* monoclinic Ti₂ZrGeO₈ (Pm): revPBE me* 1.71 m_e
* (11-20)-oriented trigonal ordered Mg₀.₅Zn₀.₅O surface (P3m1), 6.5 Å thick film: DFT-LDA EA 4.01 eV
* rhombohedral InF₃ (indium trifluoride) (R-3c), Ga replacing In, on 1 of 8 sublattice sites: DFT (PBE) substitution energy -0.19 eV
* (11-20)-oriented rhombohedral ordered In₀.₆Al₀.₄As₀.₂Sb₀.₈ surface (R3m), 8.9 Å thick film: DFT (PBEsol) EA 4.03 eV
* H4Pb2CuO4BrCl (P4mm): SevenNet-0 (machine-learned potential) polycrystalline shear modulus in the Voigt-Reuss-Hill approximation 8.59 GPa, E_VRH 23.36 GPa, c11 63.87 GPa, c12 21.09 GPa, c13 14.38 GPa, c33 35.40 GPa
* hexagonal CoMn (P-6m2): DFT (r2SCAN) density of states within about 0.2 eV of the Fermi energy 1.276 states/eV per atom, mean carrier speed at the Fermi energy 3.211 10⁵ m/s
* 1T-SnSSe, isolated sheet, 1L: PBE+D3(BJ) (remark: doubtful) ionisation energy 5.97 eV
* tetragonal LaCuOSe (lanthanum copper oxyselenide) (P4/nmm): DFT (PBEsol) lattice parameter along the a axis 4.017 Å, c-axis lattice parameter 8.624 Å, volumetric mass density 7.096 g cm⁻³, mean nearest-neighbour distance 2.420 Å, minimum atomic pair distance r_min 2.358 Å [expt.: a = 4.067, c = 8.797 Å (powder, X-ray diffraction)]